{"formula": "rhombohedral Sr2LaTaSe6", "sg": "#148", "case": "at the lattice parameters of Ba2LaTaSe6", "xc": "GAM", "calculated direct band gap [eV]": 0.958}
{"formula": "trigonal PbAl2ZrO6", "sg": "#164", "xc": "B1WC", "calculated direct band gap [eV]": 2.436}
{"formula": "monoclinic HfPbGe2O8", "sg": "#12", "case": "at the lattice parameters of HfSnGe2O8", "xc": "DFT (r2SCAN)", "calculated direct band gap [eV]": 2.021}
{"formula": "orthorhombic Y2S2Se", "sg": "#71", "xc": "GW (G0W0 from PBEsol)", "calculated direct band gap [eV]": 3.302}
{"formula": "orthorhombic SrScAgTe3", "sg": "#63", "xc": "DFT (r2SCAN)", "calculated direct band gap [eV]": 0.882}
{"formula": "MgCd2Zn4O7", "sg": "Cm", "case": "+1% biaxial strain in the (001) plane, other dimensions held", "xc": "PBE0", "calculated direct band gap [eV]": 3.084, "strain energy [meV per atom]": 2.424, "mean in-plane stress σ∥ (positive = tensile) [GPa]": 3.534}
{"formula": "monoclinic Rb2NaInBr4", "sg": "#10", "xc": "DFT (LDA)", "calculated direct band gap [eV]": 2.668}
{"formula": "rhombohedral Zn3InGaS6", "sg": "#160", "xc": "DFT-PBEsol", "remark": "doubtful: the gap is so narrow that the bands may be crossed or inverted", "calculated direct band gap [eV]": 0.109}
{"formula": "trigonal Al6AsSb5", "sg": "#156", "case": "at the lattice parameters of Ga6AsSb5", "xc": "TASK", "calculated direct band gap [eV]": 1.654}
{"formula": "Ca2AuAs", "sg": "R3m", "case": "on the lattice of Ba2AuAs", "xc": "SCAN0", "calculated direct band gap [eV]": 2.442}
{"formula": "orthorhombic LaYO3", "sg": "Pnma", "case": "+2.4% biaxial strain in the (001) plane", "xc": "DD-r2SCANH", "calculated direct band gap [eV]": 7.339}
{"formula": "orthorhombic bismuth niobate", "sg": "#60", "case": "at the lattice parameters of BiVO4", "xc": "RS-DDH+SOC", "calculated direct band gap [eV]": 3.395, "expt.": "BiNbO4 (P-1): optical gap 3.36 eV (at an unstated temperature, by diffuse reflectance, on a polycrystal)"}
{"formula": "tetragonal MgAg2TiSe4", "sg": "#82", "case": "under +0.75% shear between [110] and [001]", "xc": "hybrid DFT (HSE06)", "calculated direct band gap [eV]": 2.383}
{"formula": "monoclinic barium metaniobate", "sg": "#12", "case": "uniaxial strain ε = -0.8% along [001]", "xc": "hybrid DFT (HSE06)", "calculated direct band gap [eV]": 5.197, "strain energy [meV per atom]": 0.400, "σ_uniaxial (tensile > 0) [GPa]": -1.026, "expt.": "unstrained BaNb2O6 (C2221): band gap 3.84 eV (powder, diffuse reflectance)"}
{"formula": "rhombohedral Y3ScO6", "sg": "#148", "xc": "DFT (LDA)", "calculated direct band gap [eV]": 4.607}
{"formula": "orthorhombic HfSi2GeO8", "sg": "#35", "xc": "TPSSh", "calculated direct band gap [eV]": 3.955}
{"formula": "tetragonal gallium vanadate", "sg": "#88", "xc": "PBEsol+U", "calculated direct band gap [eV]": 2.842}
{"formula": "rhombohedral GaAl5N5As", "sg": "#146", "xc": "DFT (r2SCAN)", "calculated direct band gap [eV]": 2.264}
{"formula": "tetragonal Cu4ZrS4", "sg": "#121", "xc": "HISS", "calculated direct band gap [eV]": 3.352}
{"formula": "NaCdAsO4", "sg": "I-4", "case": "on the lattice of NaZnAsO4", "xc": "r2SCAN0", "calculated direct band gap [eV]": 5.615}
{"formula": "monoclinic LuBS3", "sg": "#12", "case": "at the lattice parameters of LaBS3", "xc": "optB88-vdW", "calculated direct band gap [eV]": 1.960}
{"formula": "orthorhombic Li3SbSe2Te2", "sg": "#35", "xc": "DFT (r2SCAN)", "calculated direct band gap [eV]": 1.308}
{"formula": "orthorhombic Ag2ScF5", "sg": "#71", "case": "3 GPa", "xc": "hybrid DFT (HSE06)", "calculated direct band gap [eV]": 3.535}
{"formula": "monoclinic zinc tungstate", "sg": "#13", "xc": "hybrid DFT (HSE06)", "calculated direct band gap [eV]": 4.424}